Computed values

Ta8SeS3 (I4mm), at 6 GPa by LDA => density of states within about 0.4 eV of the Fermi level 0.499 states/eV per atom
LaB6 (P4/mmm, no. 123), cell parameters taken from PuB6 by PBEsol+SOC => density of states within about 0.4 eV of the Fermi level 0.129 states/eV per atom
Co2Pt5Ru3Si5 (R3m, no. 160) by PBEsol => density of states within about 0.4 eV of the Fermi level 0.906 states/eV per atom
ordered ZrIrSi0.75Ge0.25 (Pm, no. 6), uniaxial strain ε = -4.5% along [100] by r²SCAN => density of states within about 0.4 eV of the Fermi level 0.522 states/eV per atom, energy relative to the unstrained cell 28.58 meV/atom, uniaxial stress, positive in tension -12.52 GPa
Sn3Bi2Se3Te3 (C2/m, no. 12), +3% biaxial strain parallel to (010), zero out-of-plane strain by EV93 => density of states within about 0.4 eV of the Fermi level 0.307 states/eV per atom
Ge2Si11C (Imm2, no. 44), P = 3 GPa by PBEsol => density of states within about 0.4 eV of the Fermi level 0.081 states/eV per atom
Ru4CoIr7 (C2, no. 5) by HSE06 => density of states within about 0.4 eV of the Fermi level 0.689 states/eV per atom
SrScS2 (P4/mmm, no. 123) by MVS => density of states within about 0.4 eV of the Fermi level 0.462 states/eV per atom
CrCu5 (C2/m, no. 12) by PBEsol+SOC => density of states within about 0.4 eV of the Fermi level 0.491 states/eV per atom, largest spin moment on one atom 3.123 μB, largest orbital moment on one atom, in size 0.015 μB
IrMn (P4/mmm), +1.5% biaxial strain in the (001) plane by HISS => density of states within about 0.4 eV of the Fermi level 0.580 states/eV per atom, spin polarisation near the Fermi level -24.68 %, largest spin moment on one atom 4.114 μB
WAlO4 (I41/a) by vdW-DF2 => density of states within about 0.4 eV of the Fermi level 0.474 states/eV per atom
Co2Ni3Pt5Cu6 (P1), P1 order with 59% unlike pairs by BEEF-vdW => density of states within about 0.4 eV of the Fermi level 0.969 states/eV per atom, spin polarisation near the Fermi level -45.47 %, largest spin moment on one atom 1.769 μB
Ti3Ni4Ge4 (Immm, no. 71), P = 3 GPa by SCAN+rVV10 (remark: doubtful: the average over energy may be far from the value at the Fermi level itself, and can even change the other way) => density of states within about 0.4 eV of the Fermi level 0.535 states/eV per atom
MoSn2 (Fddd, no. 70) by LDA => density of states within about 0.4 eV of the Fermi level 0.524 states/eV per atom
RhAgP2O8 (C2/m) by MS-PBEl => density of states within about 0.4 eV of the Fermi level 0.427 states/eV per atom, spin polarisation near the Fermi level -17.01 %, largest spin moment on one atom 0.366 μB
TiMoIrO9 (P4mm, no. 99) by r²SCAN+rVV10 => density of states within about 0.4 eV of the Fermi level 0.280 states/eV per atom, spin polarisation near the Fermi level 52.25 %, largest spin moment on one atom 0.565 μB
MnP-type IrSi (Pnma) by vdW-DF-cx => density of states within about 0.4 eV of the Fermi level 0.428 states/eV per atom
WAs (Cmcm, no. 63) by r²SCAN+SOC => density of states within about 0.4 eV of the Fermi level 0.517 states/eV per atom
La2RhPdB2N2 (C2, no. 5) by HSE06 => density of states within about 0.4 eV of the Fermi level 0.235 states/eV per atom
Sc2Zn3Si (Fmmm, no. 69) by r²SCAN+SOC => density of states within about 0.4 eV of the Fermi level 0.511 states/eV per atom
USb2 (P4/nmm, no. 129) by r²SCAN => density of states within about 0.4 eV of the Fermi level 0.871 states/eV per atom, largest spin moment on one atom 2.117 μB; vs measured: ordered moment = 1.9 μB (for U, at a low temperature, by neutron diffraction, on a single crystal)
Li2CaY3S6 (C2/m) by r²SCAN-L => density of states within about 0.4 eV of the Fermi level 0.235 states/eV per atom
BiTe (P4/mmm, no. 123) by optB86b-vdW => density of states within about 0.4 eV of the Fermi level 0.508 states/eV per atom
Cd5Al2 (C2/c, no. 15) by SCAN (remark: doubtful) => density of states within about 0.4 eV of the Fermi level 0.341 states/eV per atom